compound	space group	theory	V/N [Å^3/atom]	experimental value
Bi3AsTe3	P21/m	GGA-PBEsol	32.6	-
Sn5InNi10	Immm	r²SCAN	14.0	-
Ca2Ba2P2O	I4/mmm	r²SCAN	25.8	-
Sn2Ag5Pd	P3m1	PET-OMAD-S (machine-learned potential)	18.4	-
Al2AgPd6	Fmmm	GGA-PBEsol	14.5	-
Ti4N5	I4/m	r²SCAN	10.2	-
Zr3Se2	Fmmm	HSE	22.3	-
VNa3Te4	R3m	GGA-PBEsol	29.3	-
Co6BPb2	Fm-3m	GGA-PBEsol	12.1	-
Fe4CoPd2Ni	I4/mmm	MACE-MPA-0 (machine-learned potential)	12.8	-
Zn3SiGe2P6	C2	r²SCAN	19.5	-
CaBi2O4	R-3m	r2SCAN+rVV10	18.2	-
wurtzite InN	-	MACE-MPA-0+D3(BJ) (machine-learned potential)	15.8	volume 15.39 Å³/atom (diffraction)
HgCdZnS3	Cc	Stillinger-Weber (force field)	23.1	-
WMo2La3N6	C2/m	PET-OMAD-S (machine-learned potential)	14.3	-
CuNi3Ca2Si2	P3m1	r²SCAN	17.0	-
GaInAsSb	P2221	PET-MAD-S 1.6 (machine-learned potential)	28.6	-
Rh6Mg5Si	Cmmm	r²SCAN	14.2	-
LiNb3O8	P21/c	GGA-PBEsol	11.4	volume 11.39 Å³/atom (diffraction)
LiNaH2Se2	Pnn2	r²SCAN	22.2	-
In3ZnCo8Mn4	Pm-3m	GGA-PBEsol	12.3	-
Ag2NiCo3Sb8	Cm	GGA-PBEsol	19.8	-
LuYCl6	Fm-3m	GGA-PBEsol	34.4	-
CoFe3Mn	Cmmm	GGA-PBEsol	10.8	-